* SiO2(010) (Pna21), 10.6 Å film: HSE06@PBE calculated VBM–CBM gap 5.66 eV [lab value: SiO2 (P3221): optical gap 8.5 eV (the onset of absorption, not the exciton's peak, at 80 K, by optical absorption, on a single crystal)]
* GaTeCl (Pnnm), atomically thin sheet, 2 layers: PBE+D3(BJ) EA 4.31 eV
* InGa2AsSb2 (P3m1), Se-for-As substitution, 1 in 4: DFT (r2SCAN) electronic DOS in a window of about ±0.4 eV centered on the Fermi energy 0.115 states/eV per atom
* Sc2PBr2Cl (Pmmm): PET-MAD-S 1.6 (machine-learned potential) G_H 39.40 GPa, Hill-averaged Young's modulus 97.83 GPa, ω_max(Γ) of the simulation cell 246.4 cm⁻¹, mixing energy relative to Sc2PBr3 and Sc2PCl3 in the P4/mmm structure 23.41 meV per atom